| crystal | symmetry | functional | remark | elastic-constant Debye temperature TD [K] | measured |
|---|---|---|---|---|---|
| Au2Sr2Sb | P4/mbm, no. 127 | GGA-PBEsol | - | 176.7 | - |
| D022 MoNi3 | I4/mmm | GGA-PBEsol | - | 488.6 | - |
| BiMgBaF | P4/nmm, no. 129 | GGA-PBEsol | - | 217.0 | - |
| AuAsO4 | C2/c, no. 15 | r2SCAN meta-GGA | - | 214.3 | - |
| Ni2In3Sn | Pn-3m | GGA-PBEsol | - | 287.2 | - |
| Pd12W2V | I4/m, no. 87 | PET-OMat-S (machine-learned potential) | - | 325.7 | - |
| Al2B2P3As | P3m1, no. 156 | GGA-PBEsol | - | 544.5 | - |
| Ga4Mg2Ca3 | C2/m, no. 12 | GGA-PBEsol | - | 292.9 | - |
| Fe2Pd4Ni5 | C2/m | MACE-MPA-0 (machine-learned potential) | - | 390.6 | - |
| V2CaB6 | Immm, no. 71 | MACE-MPA-0 (machine-learned potential) | - | 994.6 | - |
| Mg3Cd3Se5Te | Cm, no. 8 | PET-MAD-S 1.6+D3(BJ) (machine-learned potential) | - | 204.7 | - |
| Zn3PtCa | Cmcm, no. 63 | GGA-PBEsol | - | 194.0 | - |
| ordered Ba0.75Ca0.25Te | Cmmm, no. 65 | PET-MAD-S 1.6 (machine-learned potential) | - | 189.1 | - |
| C8N4H24BrCl | P2_1, no. 4 | r2SCAN meta-GGA | - | 318.5 | - |
| SrBaGe4Sb4 | P2/m, no. 10 | N12 | - | 225.1 | - |
| ZrBaO3 | I4/mcm, no. 140 | GGA-PBEsol | doubtful: two programs disagree under PBEsol | 480.2 | ZrBaO3 (Pm-3m): Debye temperature = 544 K (from elastic constants, ultrasonic pulse echo) |
| CuGe2P3 | Imm2, no. 44 | GGA-PBEsol | - | 425.3 | CuGe2P3 (alloy, F-43m): Debye temperature = 429 K (from elastic constants, quoted from the elastic-constant study of Tu Hailing et al.) |
| SnSi8C | Cm, no. 8 | GGA-PBEsol | - | 527.0 | - |
| NiRu3Zr2SiGe2 | Pm, no. 6 | PET-OMat-S (machine-learned potential) | - | 376.9 | - |
| GaRhRuTa | I-4m2, no. 119 | GGA-PBEsol | - | 380.9 | - |
| TaNi5 | Cmmm | GGA-PBEsol | - | 439.3 | - |
| SnNi2Sb | P-6m2, no. 187 | GGA-PBEsol | - | 334.6 | - |
| Ni2Pr2ON3 | Fmmm, no. 69 | SevenNet-l3i5 (machine-learned potential) | doubtful: it relaxed to a cell whose proportions differ from the given one's by over 8% | 425.3 | - |
| Co12NiPd3 | P-6m2 | EAM (force field) | - | 360.0 | - |